Calculated properties

With r2SCAN, we obtain for Sc3SiTe2 (space group P-3m1) a ΔHf of -1.16 eV/atom.

Calculations on Hf₄Al₂CN (space group P3̄m1) with r2SCAN yield a bulk elastic modulus of 154 GPa.

With r2SCAN, we obtain for a (210)-oriented surface of TaBe₁₂ (space group I4/mmm) a surface formation energy of 2.64 J m-2.

Calculations on Sm5Tl4 (space group P63/mcm) with r2SCAN yield a bulk elastic modulus of 55 GPa.

Calculations on a (001)-oriented surface of Ti₄N₅ (space group I4/m) with r2SCAN (remark: on (001), O next to Ti, H to N and Ti) yield an activation barrier Ea for H₂O(ads) dissociation calculated with the r2SCAN functional of 0.27 eV and an ETS for H₂O dissociation in r2SCAN of -0.514 eV.

Calculations on a (013)-oriented surface of Sc₃InS (space group Pnma) with r²SCAN+rVV10 yield a surface formation energy of 1.46 J m-2.

With r2SCAN, we obtain for interstitial Sb (Sbᵢ) in YTiNi (space group P4/nmm) a ΔM_tot of the cell on adding one Sb atom of 0.00 Bohr magnetons.

With r²SCAN+rVV10, we obtain for a (023)-oriented surface of Sc₄TeS₂ (space group Cmcm) a WF of 3.17 eV.

Calculations on the (0001) surface of YMgAl (space group P-62m) with r2SCAN yield a surface formation energy of 1.37 J m-2.

With r2SCAN, we obtain for pyrochlore La2Hf2O7 (space group Fd-3m) an electronic dielectric permittivity εel (r2SCAN meta-GGA) of 4.30.

With HSE06, we obtain for a neutral O vacancy (V_O) in ordered Ge₀.₅Si₀.₅O₂ (space group Cmcm) (O-rich) an E_form of 4.34 eV.

With r2SCAN, we obtain for Y₂Ge₃O₉ (space group P6₃/m) a net magnetic moment μ of 0.00 Bohr magnetons per atom.

Calculations on P on the Se site (P_Se) in K₂SnSe₂ (space group P2₁/c) with r²SCAN+rVV10, against HSE06's band edges yield an acceptor ionization energy of 1.19 eV and a depth of the defect's deepest level from the nearer band edge of 0.52 eV.

With PBE0, we obtain for Ba₁₅MgO₄F₂₄ (space group Cm) an atomic volume of 21.1 A^3/atom.

Calculations on a (332)-oriented surface of Zr₄PdSi (space group P4/mcc) with r2SCAN yield a WF of 3.87 eV.

Calculations on Ti2Si (space group I4/mcm) with LDA yield an atomic volume of 14.7 A^3/atom.

Calculations on LaAs5 (space group P21/m) with r2SCAN yield an atomic volume of 24.4 A^3/atom.

With r²SCAN+U+rVV10, we obtain for TiV₂O₄ (space group P1̄) a maximum local magnetic moment of 1.75 Bohr magnetons, a saturation magnetization of 0.00 T and an energy of the lowest non-ferromagnetic order relative to the ferromagnetic state of -73 meV per magnetic atom.

Calculations on a (100)-oriented surface of ZrAuIn (space group F4̄3m) with r2SCAN yield a surface formation energy of 1.74 J m-2.

Calculations on CaAu₄Sn₁₂ (space group Im3̄) with r2SCAN yield a bulk elastic modulus of 69 GPa.

With r2SCAN, we obtain for strontium dissolved at low concentration in CoGe₂ (space group Cmce) a ΔH_sol(Sr) of 0.90 eV, a heat of solution of strontium at its solubility limit of 2.62 eV and a volume change per Sr solute atom of 16.5 Å³.

Calculations on CaTiO₃ (space group R3̄) with r²SCAN+U yield a density of 3.72 g/cm3 and an energy above the lowest-energy combination of other phases of 46 meV atom⁻¹. Experiment gives CaTiO3 (monoclinic) a density of 4.02 g/cm³.

Calculations on LaHg₂ (space group P6/mmm) with r²SCAN+rVV10 yield an atomic volume of 25.8 A^3/atom. In the lab, it shows a volume of 25.83 Å³/atom (diffraction).

Calculations on argutite (GeO₂) with r2SCAN yield a calculated direct band gap of 2.40 eV. In the lab, it shows a band gap of 4.68 eV (rutile, 10 K, optical absorption).